Calculated properties

RbPbCl3 (R-3), +1.6% biaxial strain in the (11-20) plane by r2SCAN => elastic strain energy 0.574 meV/atom, average in-plane normal stress (+ tensile, − compressive) 0.199 GPa
CrAs2S4 (P-1) by PBEsol => crystal density 4.145 g/cc, average nearest-neighbor distance 2.421 Å, cell parameter a 6.926 Å, length of lattice vector b 6.960 Å, lattice parameter c 7.105 Å, ⟨d⟩ from the As site to its 9 NNs 2.846 Å
CuPt4Ta3 (Pmmm, No. 47), in the Ta3Ru4Cu lattice by r2SCAN => density of states within about 0.2 eV of the Fermi energy 0.665 states/eV per atom
MoV3C4 (P4/mmm, No. 123), in the V3CrC4 lattice by r2SCAN+rVV10 => theoretical electronic band gap 0.00 eV
NiMo2Nb (R-3m, No. 166) by vdW-DF-cx => theoretical electronic band gap 0.00 eV
BiInTe3 (R3m) by rVV10 => E_f -0.22 eV/atom
Sc3As2Se (P63/mmc, No. 194), ε_[0001] = +1.5%, uniaxial by r2SCAN => density of states within about 0.4 eV of the Fermi energy 0.325 states/eV per atom, elastic strain energy 1.900 meV/atom, σ_uniaxial (tensile > 0) 1.988 GPa
Y2Ni2CGe2 (C2/m) by r2SCAN => crystal density 6.619 g/cc, average nearest-neighbor distance 2.175 Å, cell parameter a 10.73 Å, length of lattice vector b 3.940 Å, lattice parameter c 6.812 Å, β (conventional cell) 128.0 deg
AlZn4Hf5 (P4/mmm, No. 123) by r2SCAN+SOC => E_f -0.24 eV/atom
cadmium metasilicate (CdSiO3) (P21/c, No. 14), +2% [010] uniaxial strain, lateral dimensions fixed by PBEsol => elastic strain energy 3.204 meV/atom, σ_uniaxial (tensile > 0) 3.850 GPa
Lu4NO3 (Pm-3m, No. 221) by HSE06 (remark: without LO-TO splitting) => highest-frequency Γ mode without LO–TO splitting 439 cm^-1
In6AuCuPd8 (I4/mmm, No. 139) by PBEsol => density of states within about 0.4 eV of the Fermi energy 0.349 states/eV per atom
Ag3Co3W2 (Amm2, No. 38), +2.25% shear deformation between [100] and [001] by r2SCAN => density of states within about 0.2 eV of the Fermi energy 0.969 states/eV per atom, elastic strain energy 1.167 meV/atom, shearing stress (τ) 1.156 GPa
Y6AsBi3Sb2 (C2) by MS2 => density of states within about 0.4 eV of the Fermi energy 0.165 states/eV per atom
TlLiKP (R3m, No. 160) by PBEsol+D3(BJ) => bulk modulus K 28 GPa
carbon ditelluride (CTe2) (Pbcn, No. 60) by TASK (remark: doubtful) => directionally averaged hole effective mass (harmonic mean) 0.572 m_e
BaScLiTe3 (P21/m) by WC (remark: doubtful) => directionally averaged hole effective mass (harmonic mean) 0.497 m_e
lanthanum monoantimonide (LaSb) (P4/mmm, No. 123) by RPA@r2SCAN (remark: doubtful: it includes the strain energy of another functional's geometry) => E_f -1.06 eV/atom [experiment: LaSb (NaCl type, Fm-3m): formation enthalpy = -70.8 kcal/mol]
Ga2AlN3 (P3m1), -2% biaxial strain in the (0001) plane by evGW0@r2SCAN => theoretical minimum direct band gap 4.289 eV [experiment: Ga2AlN3 (alloy, P63mc): band gap = 4.09 eV (film, photoluminescence peak)]
Ir2Pd3PtFe2 (Pmmm, No. 47) by PBEsol => cell volume per atom 13.8 Å³ per atom
Pd2Mg (Pnma, No. 62) by PET-OMat-S (machine-learned potential) => cell volume per atom 15.8 Å³ per atom
C3H2F6O4S2 (P21, No. 4), 4 GPa by HSE06+D3 (remark: doubtful) => directionally averaged hole effective mass (harmonic mean) 6.707 m_e
Co6Pt2Fe (C2/m, No. 12) by PBEsol => density of states within about 0.2 eV of the Fermi energy 1.061 states/eV per atom, spin polarization P close to the Fermi level -60.25 %, maximum local spin moment 2.631 μ_B
Zn2Cd3SSe4 (R3m, No. 160) by PBEsol => theoretical electronic band gap 0.59 eV